rock-salt strontium sulfide [Fm$\bar{3}$m, no. 225] by r2SCANh -> highest zone-centre mode frequency (LO/TO splitting included) 292 cm-1, LO phonon frequency at Γ 292 cm-1 [expt.: zone-centre LO phonon 284 cm⁻¹ (NaCl type)]
β-gallium oxide by r2SCAN+D3 -> high-frequency dielectric constant 3.76 [expt.: electronic permittivity 3.61]
CoSb3 [Im-3] by BLYP -> ΔH$_{f}$ -0.05 eV/atom [expt.: formation enthalpy -67 kJ/mol (skutterudite)]
L21 Ni$_{2}$ZrAl by revPBE -> ΔH$_{f}$ -0.60 eV/atom
C15 ErPt$_{2}$ by optB86b-vdW -> cell length a 7.603 angstrom [expt.: a = 7.575 Å (diffraction)]
Zr$_{2}$InC MAX phase [P6$_{3}$/mmc, no. 194] by revTPSS -> elastic tensor component C$_{33}$ 234 GPa, elastic tensor component C$_{44}$ 80.7 GPa, elastic tensor component C$_{66}$ 99.6 GPa
defect chalcopyrite zinc indium telluride, geometry: r2SCAN-rVV10 by r2SCAN+rVV10 with independent particles and HSE06's gap, where absorption reaches 1 per μm -> theoretical optical bandgap 1.79 eV [expt.: band gap 1.4 eV (indirect, photoconductivity)]
manganese metasilicate clinopyroxene by DFT (r2SCAN) -> theoretical band-gap energy 2.63 eV
magnesium bromide (MgBr$_{2}$) [P$\bar{3}$m1, no. 164] by DFT-PBEsol -> ΔH$_{f}$ -1.51 eV/atom [expt.: formation enthalpy -524 kJ/mol (298 K)]
potassium borohydride (KBH$_{4}$) [P4$_{2}$/nmc, no. 137] by r2SCANh -> theoretical band-gap energy 7.28 eV
Tl2SnS3 [C2/m] by rev-vdW-DF2 -> cell length a 23.062 angstrom, b lattice parameter 3.885 angstrom, c-axis lattice parameter 7.399 angstrom, lattice angle β 93.63 °
Cd2SiO4 [Fddd] by r2SCAN+rVV10 -> elastic tensor component C$_{33}$ 298 GPa, elastic tensor component C$_{44}$ 23.5 GPa, elastic tensor component C$_{66}$ 43.2 GPa